Q: What does DFT (LDA) give for InAl2GaAsSb3 [Pm] (remark: doubtful: the gap is so narrow that the bands may be crossed or inverted)?
A: The calculated minimum direct band gap is 0.038 eV.

Task: estimate the DFT-PBEsol result for Ti4WCu3 [P4/mmm].
Answer: ΔEf -0.1 eV per atom

Task: estimate the DFT (LDA) result for Ti3VCN [Imm2] (remark: doubtful: it includes the strain energy of another functional's geometry).
Answer: ΔEf -1.0 eV per atom

Task: estimate the HISS result for ScGeIO6 [P312] (fixed ScPbIO6 cell).
Answer: calculated minimum direct band gap 4.405 eV

Q: What does r2SCAN+rVV10 give for α-Sn ((001) biaxial strain, ε = -2.4%)?
A: The atomic volume is 34 A^3/atom.
As measured, unstrained Sn (Fd-3m) has a volume of 34.19 Å³/atom (diffraction).

Task: estimate the rev-vdW-DF2 result for Cu3Au-type Pt3Ge.
Answer: atomic volume 16 A^3/atom

Q: What does PET-OMAD-S (machine-learned potential) give for ScBi2SbS6 [P1] (-1.2% uniaxial deformation along [001])?
A: The atomic volume is 25 A^3/atom.

Q: What does DFT-PBEsol give for LiCd2InTe3Se [Cm] (remark: doubtful)?
A: The one-third of the trace of the high-frequency dielectric tensor is 7.830 and the long-wavelength index of refraction (isotropic average) is 2.798.

Q: What does DFT-PBEsol give for YCuOTe [P4/nmm] (remark: doubtful)?
A: The hole effective mass mh* harmonically averaged over directions is 0.394 m_e.

Q: What does DFT-PBEsol give for VBiO5 [C2/c]?
A: The atomic volume is 16 A^3/atom.

Q: What does DFT-PBEsol give for SrAgGa2Sn [Imm2]?
A: The ΔEf is -0.4 eV per atom.

Q: What does DFT-HSE06 give for CaSiTeO6 [P-6c2] (+1.5% uniaxial deformation along [0001])?
A: The calculated energy band gap is 5.4 eV.

Task: estimate the DFT-PBEsol result for Ta4ON [I-4m2].
Answer: atomic volume 13 A^3/atom

Q: What does DFT-PBEsol give for Cd2Zn2SeS3 [C2]?
A: The ΔEf is -0.7 eV per atom.

Task: estimate the r2SCAN+D3(BJ) result for Ga2TeS [P6_3mc] (pressure: 3 GPa).
Answer: lowest optical-branch frequency at the BZ center (negative for an imaginary mode) 26.78 1/cm

Q: What does DFT-r2SCAN give for Ta2NbCo6Ga3 [Immm]?
A: The density ρ is 10.88 g cm⁻³, the average distance from each atom to its closest neighbor is 2.558 Å, the cell length a is 4.183 Å, the b is 5.914 Å, the cell parameter along the c axis is 12.55 Å and the average distance from Ta to its 8 nearest neighbors is 2.559 Å.

Task: estimate the DFT-r2SCAN result for Ca2MgN2 [C2/m] (+0.5% biaxial strain in the (001) plane).
Answer: calculated energy band gap 0.6 eV

Q: What does DFT-PBEsol give for Ba2ScO3F [P4/nmm]?
A: The ΔEf is -3.3 eV per atom.

Task: estimate the rVV10 result for LaSeBr [P4/nmm].
Answer: atomic volume 28 A^3/atom

Q: What does PET-OMat-S (machine-learned potential) give for Sr2Ca2Zn2Bi3As [Cm]?
A: The Hill shear modulus is 22.26 GPa, the VRH Young's modulus is 55.05 GPa, the highest phonon frequency at q = 0 for the cell used in the calculation is 221.1 1/cm, the mixing energy relative to SrCaZnAs2 and SrCaZnBi2 in the Cmc21 structure is 9.872 meV per atom, the Poisson's ratio (Voigt–Reuss–Hill average) is 0.237 and the speed of sound (longitudinal, polycrystalline) is 3.292 km/s.

Task: estimate the DFT-HSE06 result for cubic CaZrF6 [Fm-3m].
Answer: calculated minimum direct band gap 9.271 eV

Task: estimate the DFT-PBEsol result for orthorhombic GdScO3 (+3% uniaxial deformation along [100]).
Answer: largest single-site spin moment (m_max) 6.851 μ_B, strain energy 7.987 meV per atom and axial stress under uniaxial loading (tensile positive) 6.971 GPa

Task: estimate the DFT-PBEsol result for Cu4Zr2Se3S3 [Cm] (remark: without LO-TO splitting).
Answer: maximum zone-center phonon frequency (no LO-TO splitting) 362 1/cm

Task: estimate the DFT-r2SCAN result for Mg2BeHgZn2S6 [C2].
Answer: hole effective mass mh* harmonically averaged over directions 0.641 m_e and highest phonon frequency at q = 0 for the cell used in the calculation 514.1 1/cm

Q: What does DFT-PBEsol give for Lu4N2TeSSe [Cm]?
A: The transverse wave speed cT in a polycrystalline solid is 2.223 km/s and the θD from the mean sound velocity is 266.2 K.

Task: estimate the DFT-r2SCAN result for MgPbZnSe3 [P3m1].
Answer: hole effective mass mh* harmonically averaged over directions 0.639 m_e

Task: estimate the DFT-r2SCAN result for GeNb3C3Sn [R3m] (remark: without LO-TO splitting).
Answer: maximum zone-center phonon frequency (no LO-TO splitting) 623 1/cm

Task: estimate the DFT-HSE06 result for AuAg4Sn [C2/m].
Answer: average DOS within approximately ±0.2 eV of the Fermi level 0.218 states/eV per atom

Task: estimate the DFT-r2SCAN result for Fe3Ga [Immm] (-1% uniaxial strain along [010]).
Answer: net magnetic moment μ 1.9 Bohr magnetons per atom

Q: What does r2SCAN+D3(BJ) give for Bi4As2S3 [P-3m1]?
A: The atomic volume is 26 A^3/atom.

Q: What does rSCAN give for hexagonal V2N?
A: The average DOS within approximately ±0.2 eV of the Fermi level is 0.524 states/eV per atom.

Q: What does DFT-r2SCAN give for NbV2N [C2/m]?
A: The electron-phonon resistivity at 300 K is 24 uOhm cm.